First-principles data

crystal; space group; case; functional; remark; result; experimental value
TaSiC2; P63mc; neutral Si-on-C antisite (next to 1 Si and 3 Ta), 32-atom cell; DFT-PBEsol; -; density of states N(E) averaged over approximately EF ± 0.4 eV 0.312 states/eV per atom; -
ruthenium tungsten oxide RuWO5; Amm2, orthorhombic; N_O (next to 2 W), +0.75% biaxial strain in the (100) plane (indexed on the ordered cell), 5% N doping; DFT-r2SCAN; -; density of states N(E) averaged over approximately EF ± 0.4 eV 0.228 states/eV per atom; -
niobium tungsten molybdenum selenide NbW2MoSe8; Pmm2, orthorhombic; S_Se (site 1 of 4), site fraction 1/16; rev-vdW-DF2; -; density of states N(E) averaged over approximately EF ± 0.4 eV 0.273 states/eV per atom; -
Zr3CN; R3c, rhombohedral; neutral N_i, 30-atom simulation cell; DFT-PBE; -; density of states N(E) averaged over approximately EF ± 0.4 eV 0.511 states/eV per atom; -
Ru-Rh-Al compound RuRhAl2; P4/mmm, tetragonal; Mn_Ru, Mn doping level: 25%; r²SCAN+rVV10; -; "density of states N(E) averaged over approximately EF ± 0.4 eV 0.248 states/eV per atom; spin polarisation near the Fermi level -18.39 %; total spin magnetic moment of the cell 3.303 μ_B; maximum atom-resolved spin moment 3.208 μ_B"; -
titanium ruthenium niobium oxide TiRu2NbO8; Cmm2, orthorhombic; neutral Nb_Ru (site 1 of 2), 24-atom simulation cell; DFT-PBEsol; -; density of states N(E) averaged over approximately EF ± 0.4 eV 0.300 states/eV per atom; -
Fe-Co-Ni compound FeCo2Ni; I-4m2, tetragonal; neutral V_Co (site 1 of 2), 32-atom simulation cell; DFT-PBEsol; -; "density of states N(E) averaged over approximately EF ± 0.4 eV 0.984 states/eV per atom; spin polarisation near the Fermi level -53.37 %; total spin magnetic moment of the cell 50.12 μ_B; maximum atom-resolved spin moment 2.664 μ_B"; -
lithium gold phosphide Li2AuP; P6_3/mmc, hexagonal; -; WC; -; density of states N(E) averaged over approximately EF ± 0.4 eV 0.075 states/eV per atom; -
Cu5ZnS4Te2; P3m1; -; DFT-PBE; -; density of states N(E) averaged over approximately EF ± 0.4 eV 0.426 states/eV per atom; -
cobalt nickel silicide CoNiSi4; R-3m, rhombohedral; Ru_Co, site fraction 1/4; DFT-PBE; -; density of states N(E) averaged over approximately EF ± 0.4 eV 0.231 states/eV per atom; -
tungsten titanium niobium oxide WTiNb2O8; Pm, monoclinic; -; DFT (LDA); -; density of states N(E) averaged over approximately EF ± 0.4 eV 0.472 states/eV per atom; -
TiTa2Co9; P3m1; Ru substituting for Co (site 1 of 5), 11.1% Ru; r²SCAN+rVV10; -; "density of states N(E) averaged over approximately EF ± 0.4 eV 1.162 states/eV per atom; spin polarisation near the Fermi level -27.97 %; total spin magnetic moment of the cell 10.61 μ_B; maximum atom-resolved spin moment 1.891 μ_B"; -
IrPd2Ni5Si8; Pm; Li substituting for Ni (site 2 of 5), 20% Li; DFT-PBEsol; -; density of states N(E) averaged over approximately EF ± 0.4 eV 0.320 states/eV per atom; -
brunogeierite (GeFe2O4); -; -; rSCAN; -; "density of states N(E) averaged over approximately EF ± 0.4 eV 0.397 states/eV per atom; spin polarisation near the Fermi level -98.65 %; maximum atom-resolved spin moment 3.631 μ_B"; ordered moment = 4.05 μB (for Fe, the largest amplitude of a modulated moment, at 1.8 K, by neutron diffraction, on a powder)
Fe-Co-Pt compound FeCo2Pt; C2/m, monoclinic; Ni_Co, Ni doping level: 8.33%; DFT (LDA); -; "density of states N(E) averaged over approximately EF ± 0.4 eV 1.182 states/eV per atom; spin polarisation near the Fermi level -32.78 %; total spin magnetic moment of the cell 34.95 μ_B; maximum atom-resolved spin moment 2.406 μ_B"; -
HfSnS2Te2; P3m1, trigonal; Bi_Sn, 1-in-4 doping, with -0.5% equibiaxial strain parallel to (0001); rev-vdW-DF2; -; density of states N(E) averaged over approximately EF ± 0.4 eV 0.350 states/eV per atom; -
hexagonal NiSe; P63/mmc; neutral Ni-on-Se antisite, 32-atom cell; DFT (LDA); -; density of states N(E) averaged over approximately EF ± 0.4 eV 0.814 states/eV per atom; -
Zr (zirconium); Cmcm, orthorhombic; at a (10-10) biaxial strain of -1.5%; AM05; -; density of states N(E) averaged over approximately EF ± 0.4 eV 1.076 states/eV per atom; -
scandium vanadium telluride Sc6VTe2; P-62m, hexagonal; -; DFT-r2SCAN; -; density of states N(E) averaged over approximately EF ± 0.4 eV 0.667 states/eV per atom; -
zirconium tantalum carbide ZrTa2C3; P-3m1, trigonal; W_Ta, site fraction 1/8; DFT-PBE; -; density of states N(E) averaged over approximately EF ± 0.4 eV 0.309 states/eV per atom; -
molybdenum nickel phosphide MoNiP; P-62m, hexagonal; As_P (3-fold site), site fraction 1/9; DFT-r2SCAN; -; density of states N(E) averaged over approximately EF ± 0.4 eV 0.649 states/eV per atom; -
barium titanium niobium oxide Ba2TiNbO6; P4/mmm, tetragonal; -; rSCAN; -; density of states N(E) averaged over approximately EF ± 0.4 eV 0.229 states/eV per atom; -
Mg4P2Se; P4/mmm, tetragonal; Sb_Se, site fraction 1/4; DFT-PBEsol; -; density of states N(E) averaged over approximately EF ± 0.4 eV 0.482 states/eV per atom; -
Ta3Sn; Pm-3n; neutral Ta vacancy, 32-atom cell; DFT (LDA); doubtful: the average over energy may be far from the value at the Fermi level itself, and can even change the other way; density of states N(E) averaged over approximately EF ± 0.4 eV 0.877 states/eV per atom; -
W3MoSi8; P2/m; Al substituting for Si (site 4 of 4), 1 in 16; DFT-PBEsol; doubtful; density of states N(E) averaged over approximately EF ± 0.4 eV 0.181 states/eV per atom; -
tungsten titanium carbide WTi3C4; R-3m, rhombohedral; -; DFT-PBE; -; density of states N(E) averaged over approximately EF ± 0.4 eV 0.277 states/eV per atom; -
VN (vanadium nitride); P6_3/mmc, hexagonal; S_N, S doping level: 25%; DFT-r2SCAN; -; density of states N(E) averaged over approximately EF ± 0.4 eV 0.633 states/eV per atom; -
iridium platinum palladium silicide IrPtPd2Si4; Pm, monoclinic; -; DFT-r2SCAN; -; density of states N(E) averaged over approximately EF ± 0.4 eV 0.218 states/eV per atom; -
tungsten titanium silicide WTi3Si4; Pmm2, orthorhombic; -; DFT-PBEsol; -; density of states N(E) averaged over approximately EF ± 0.4 eV 0.548 states/eV per atom; -
hafnium rhenium silicide HfReSi; P-62m, hexagonal; -; DFT (LDA); -; density of states N(E) averaged over approximately EF ± 0.4 eV 0.301 states/eV per atom; -
Li2VWO4; P-1; -; DFT-PBEsol; -; density of states N(E) averaged over approximately EF ± 0.4 eV 0.353 states/eV per atom; -
Pt-Cu-Al compound PtCuAl4; P4/mmm, tetragonal; -; r²SCAN+rVV10; -; density of states N(E) averaged over approximately EF ± 0.4 eV 0.332 states/eV per atom; -